First-principles data

We ran PBE+D3(BJ) on Cd2PI (space group R3m) and found that its lowest optical-branch frequency at the BZ center (negative for an imaginary mode) is 37.66 cm⁻¹.
When SiSI2 (space group C2/m) (on the lattice of SiSeI2) is calculated with DFT (r2SCAN), the near-Fermi-level density of states (DOS, window half-width ≈ 0.2 eV) is 0.420 states/eV per atom.
We ran GW (G0W0 from PBE) on Hf3ZrO8 (space group P-4m2) (+1.2% biaxial strain in the (001) plane) and found that its calculated smallest valence-to-conduction band gap at the same k-point is 5.846 eV.
When HfTi2VO8 (space group Pmmm) (+5.4% shear strain between [010] and [001]) is calculated with DFT (PBE), the magnetic moment is 0.08 μB/atom.
When TaWC2 (space group P4/mmm) is calculated with PET-OMat-S (machine-learned potential), the cell volume per atom is 10.9 A^3/atom.
We ran DFT (PBE) on lanthanum(III) fluoride (LaF3) (space group Pnma) (uniaxial [100] strain of +1%, laterally clamped) and found that its lowest optical-branch frequency at the BZ center (negative for an imaginary mode) is 74.38 cm⁻¹.
When an atomically thin sheet of ordered Hf0.5Ti0.5Se2 (in the HfZrSe4 lattice) is calculated with DFT (PBEsol), the electron affinity χ is 5.38 eV.
We ran DFT (PBE) on ordered Cd0.6Zn0.4S0.8Se0.2 (space group R3m) and found that its reciprocal of the direction-averaged inverse hole effective mass is 0.358 m0.
When Ta2NbVO10 (space group Pm) (-2.4% biaxial strain in the (001) plane) is calculated with DFT (PBE), the calculated band-gap energy is 1.44 eV.
We ran DFT (PBE) on Sr2VSi3 (space group Fddd) and found that its magnetic moment is 0.00 μB/atom.
We ran PET-MAD-S 1.6 (machine-learned potential) on AgAu2 (space group Cmcm) (+0.5% biaxial strain in the (001) plane) and found that its cell volume per atom is 17.7 A^3/atom.
When MgIn (space group P-6m2) is calculated with CHGNet 0.3.0 (machine-learned potential), the cell volume per atom is 24.0 A^3/atom. In experiments on MgIn (P4/mmm), the volume is 23.03 Å³/atom (diffraction).
When InGaBiCl (space group P63mc) is calculated with r²SCAN+D3(BJ) (remark: doubtful: it includes the strain energy of another functional's geometry), the ΔHf is -0.36 eV per atom.
We ran DFT (r2SCAN) on scandium orthoaluminate (ScAlO3) (space group Cm) and found that its lattice parameter a is 11.73 Å, its unit-cell parameter b is 3.029 Å, its length of lattice vector c is 6.323 Å, its theoretical density is 3.707 g/cm3, its nearest-neighbor distance averaged over all atoms is 1.886 Å and its cell angle beta (conventional cell) is 107.0 deg. In experiments on ScAlO3 (perovskite, Pnma), the density is 4.28 g/cm³.
We ran SevenNet-0 (machine-learned potential) on MnVBi2 (space group P-3m1) and found that its arithmetic mean of the Voigt and Reuss shear moduli is 20.33 GPa, its E_Hill is 54.38 GPa, its c11 is 73.62 GPa, its c12 is 46.37 GPa, its c13 is 44.85 GPa and its c33 is 82.52 GPa.
We ran DFT (PBE) on L10 NiFe (at 6 gigapascals) and found that its near-Fermi-level density of states (DOS, window half-width ≈ 0.2 eV) is 0.623 states/eV per atom, its Fermi velocity averaged over the Fermi surface is 4.615 10⁵ m/s, its spin polarization P close to the Fermi level is -36.94 % and its largest local spin magnetic moment μ_spin is 2.599 μ_B. In experiments on NiFe (alloy, Fm-3m) at ambient pressure, the ordered moment is 2.6 μB (for Fe, neutron diffuse scattering).